| formula | space group | functional | remark | calculated bandgap [eV] | lab value |
|---|---|---|---|---|---|
| Mg₂LiRbF₆ | P4/mmm | r2SCAN meta-GGA | - | 7.53 | - |
| TiCa₂O₄ | Pnma | DD-r2SCANH | - | 7.35 | - |
| TaDyPb₂O₆ | Pnma | r2SCAN meta-GGA | 4f levels left out | 3.20 | - |
| CsSn2Cl5 | I4/mcm | HSE06 hybrid DFT | - | 3.83 | - |
| KBr2Cl | C2/m | HSE06 hybrid DFT | - | 2.90 | - |
| double half-Heusler NiFeTi₂Sb₂ | I4̄2d | r2SCAN meta-GGA | - | 0.76 | - |
| LiBaCO₃F | P6̄c2 | HSE06+D3 | - | 6.30 | - |
| InI | Fm3̄m | r2SCAN+rVV10 | - | 1.21 | - |
| KH₄ClF₄ | C2 | HSE06 hybrid DFT | - | 7.79 | - |
| In₃AsSe₂S | R3m | DD-r2SCANH with spin-orbit coupling | - | 1.14 | - |
| columbite-type V₂MgO₆ | - | HSE06 hybrid DFT | - | 3.55 | - |
| ScSiTe₃ | R3̄ | HSE06 hybrid DFT | - | 1.34 | - |
| PbMgC₂O₆ | R3̄ | DD-r2SCANH with spin-orbit coupling | - | 6.71 | - |
| Bi₃TeBr₇ | P3 | HSE06+D3 | - | 1.97 | - |
| CoPbKO₄ | P2/c | HSE06 hybrid DFT | - | 2.84 | - |
| ZnC2H6 | Pnnm | HSE06 hybrid DFT | - | 5.66 | - |
| InH₆P₃O₆ | R3̄ | DD-RSH-CAM with spin-orbit coupling | - | 8.94 | - |
| Tl₂NaKCl₆ | R3 | DD-RSH-CAM with spin-orbit coupling | - | 4.29 | - |
| CuSm₂RbS₄ | Cmcm | r2SCAN meta-GGA | 4f levels left out | 1.14 | - |
| GaCuSi₂As₄ | I4̄ | DD-r2SCANH with spin-orbit coupling | - | 0.94 | - |
| Ba₃K₃AsP₂ | P6̄2m | HSE06 hybrid DFT | - | 1.25 | - |
| NbSmO₄ | P2₁/c | HSE06 hybrid DFT | 4f levels left out | 4.79 | NbSmO4 (monoclinic fergusonite, C2/c): band gap = 4.95 eV (powder, UV-vis diffuse reflectance) |
| Zn6Ge3Se5S7 | P1 | HSE06 hybrid DFT | - | 2.48 | - |
| Na2LiGaF6 | R3 | r2SCAN meta-GGA | - | 7.37 | - |
| wurtzite ZnS | P63mc | HSE06 hybrid DFT | - | 3.44 | band gap = 3.91 eV (2H, 2 K, gap at Gamma) |
| ReCsCl₄ | P4/mmm | rev-vdW-DF2 | - | 0.75 | - |
| AlBe₃Pd₄ | Im3̄m | r2SCAN meta-GGA | - | 0.00 | - |
| Cs3Ag3As2 | R-3m | r2SCAN+rVV10 | - | 1.63 | - |
| PbRbF₃ | R3c | HSE06 hybrid DFT | - | 5.15 | - |
| CrCl2 | P42/mnm | r2SCAN+rVV10 | - | 1.30 | - |
| Ag₄TeSe₃S₄ | P1 | r2SCAN meta-GGA | - | 1.16 | - |
| W₃Mg₂Cs₂O₁₂ | P2₁3 | HSE06 hybrid DFT | - | 6.39 | - |